{"compound": "rhombohedral Mn₂Co₃S₂", "space_group": "No. 166", "system": "-3% (0001) biaxial strain", "method": "PET-OMat-S (machine-learned potential)", "cell volume per atom [Å³/atom]": 13.3}
{"compound": "ruthenium (Ru)", "system": "-2.4% (112̄0) biaxial strain", "method": "EAM (force field)", "cell volume per atom [Å³/atom]": 13.3, "observed": "unstrained Ru (P63/mmc): volume 13.57 Å³/atom (diffraction)"}
{"compound": "rhombohedral antimony telluride (Sb₂Te₃)", "space_group": "No. 166", "method": "PET-OMAD-S+D3(BJ) (machine-learned potential)", "cell volume per atom [Å³/atom]": 29.6, "observed": "volume 31.97 Å³/atom (302 K, diffraction)"}
{"compound": "Ruddlesden–Popper Ti₃La₂Na₂O₁₀", "system": "external pressure of 4 GPa", "method": "PET-OMat-S (machine-learned potential)", "cell volume per atom [Å³/atom]": 12.3, "observed": "Ti3La2Na2O10 (I4/mmm) at ambient pressure: volume 12.36 Å³/atom (diffraction)"}
{"compound": "3R-gallium selenide", "system": "+3% (0001) biaxial strain", "method": "PBE+D3(BJ)", "cell volume per atom [Å³/atom]": 25.5, "observed": "unstrained GaSe (P63/mmc): volume 24.13 Å³/atom (diffraction)"}
{"compound": "tetragonal bismuth oxyselenide (Bi₂O₂Se)", "space_group": "No. 139", "method": "PBE", "cell volume per atom [Å³/atom]": 19.1, "observed": "volume 18.49 Å³/atom (diffraction)"}
{"compound": "orthorhombic ordered Sn₀.₅Si₀.₅O₂", "space_group": "No. 65", "method": "PBE+U", "cell volume per atom [Å³/atom]": 10.2}
{"compound": "rhombohedral ordered SnSe₀.₅Te₀.₅", "space_group": "No. 166", "method": "LDA", "cell volume per atom [Å³/atom]": 28.0}
{"compound": "Li2AgSn", "space_group": "F-43m", "system": "at 10 GPa", "method": "TPSS", "cell volume per atom [Å³/atom]": 15.1, "observed": "Li2AgSn (F-43m) at ambient pressure: volume 17.58 Å³/atom (diffraction)"}
{"compound": "klockmannite copper(II) selenide", "system": "external pressure of 2.5 GPa", "method": "PBEsol", "cell volume per atom [Å³/atom]": 18.9, "observed": "CuSe (P63/mmc) at ambient pressure: volume 19.31 Å³/atom (diffraction)"}
{"compound": "hexagonal Mo₂ZrHfN₄", "space_group": "No. 187", "system": "-2% (0001) biaxial strain", "method": "PET-OMat-S (machine-learned potential)", "cell volume per atom [Å³/atom]": 10.7}
{"compound": "GaInN2", "space_group": "P3m1", "method": "optB88-vdW", "cell volume per atom [Å³/atom]": 14.1}
{"compound": "monoclinic Cu₂Ni", "space_group": "No. 12", "method": "EAM (force field)", "cell volume per atom [Å³/atom]": 11.5}
{"compound": "orthorhombic Fe₂Mn₃SiC", "space_group": "No. 63", "method": "PBE", "cell volume per atom [Å³/atom]": 10.3}
{"compound": "rhombohedral yttrium orthoaluminate (YAlO₃)", "space_group": "No. 148", "method": "RPBE", "cell volume per atom [Å³/atom]": 11.8, "observed": "YAlO3 (P63/mmc): volume 12.34 Å³/atom (diffraction)"}
{"compound": "monoclinic ordered PtGe₀.₂₅Si₀.₇₅", "space_group": "No. 6", "system": "ε_[010] = -0.8%, uniaxial", "method": "PBE", "cell volume per atom [Å³/atom]": 15.7}
{"compound": "rhombohedral TaNaS₃", "space_group": "No. 160", "system": "external pressure of 2 GPa", "method": "PBEsol", "cell volume per atom [Å³/atom]": 21.6}
{"compound": "hexagonal ordered In₀.₅Ga₀.₅S", "space_group": "No. 186", "method": "PBE+D3(BJ)", "cell volume per atom [Å³/atom]": 23.8}
{"compound": "beta-BiI", "space_group": "C2/m", "method": "PET-OMAD-S+D3(BJ) (machine-learned potential)", "cell volume per atom [Å³/atom]": 35.7, "observed": "volume 39.78 Å³/atom (diffraction)"}
{"compound": "anti-NiAs-type niobium nitride", "system": "external pressure of 10 GPa", "method": "r2SCAN", "cell volume per atom [Å³/atom]": 10.6, "observed": "NbN (P63/mmc) at ambient pressure: volume 10.55 Å³/atom (diffraction)"}
{"compound": "orthorhombic ordered Zr₀.₅Ti₀.₅Si₂", "space_group": "No. 22", "system": "+1.6% (010) biaxial strain", "method": "PBEsol", "cell volume per atom [Å³/atom]": 15.5}
{"compound": "tetragonal GaRhMn₂", "space_group": "No. 123", "method": "PET-OMat-S (machine-learned potential)", "cell volume per atom [Å³/atom]": 14.2}
{"compound": "WMo7N8", "space_group": "P-6m2", "method": "r2SCAN", "cell volume per atom [Å³/atom]": 10.0}
{"compound": "NaYAsBr", "space_group": "R3m", "system": "-2% biaxial strain in the (0001) plane", "method": "LDA", "cell volume per atom [Å³/atom]": 24.7}
{"compound": "tetragonal VNb₂Ge₂", "space_group": "No. 127", "method": "PBE", "cell volume per atom [Å³/atom]": 16.2}
{"compound": "orthorhombic Pt₂NbZr", "space_group": "No. 38", "method": "r2SCAN", "cell volume per atom [Å³/atom]": 17.6}
{"compound": "tetragonal AlGa₂YN₄", "space_group": "No. 119", "method": "PBEsol", "cell volume per atom [Å³/atom]": 10.7}
{"compound": "trigonal Ga₂InLuO₆", "space_group": "No. 164", "system": "-1% (0001) biaxial strain", "method": "PBEsol", "cell volume per atom [Å³/atom]": 11.5}
{"compound": "wurtzite zinc sulfide", "system": "-0.8% (0001) biaxial strain", "method": "PBEsol", "cell volume per atom [Å³/atom]": 19.0, "observed": "unstrained ZnS (P63mc): volume 19.81 Å³/atom (diffraction)"}
{"compound": "La2ZnTiO6", "space_group": "R-3", "method": "MACE-MPA-0 (machine-learned potential)", "cell volume per atom [Å³/atom]": 12.6, "observed": "La2ZnTiO6 (P21/c): volume 12.33 Å³/atom (diffraction)"}
{"compound": "Pt3PdGe2Si2", "space_group": "Pm", "method": "PBE", "cell volume per atom [Å³/atom]": 16.1}
{"compound": "CsCl-type CuTi", "method": "MACE-MPA-0 (machine-learned potential)", "cell volume per atom [Å³/atom]": 14.6, "observed": "CuTi (P4/mmm): volume 14.08 Å³/atom (diffraction)"}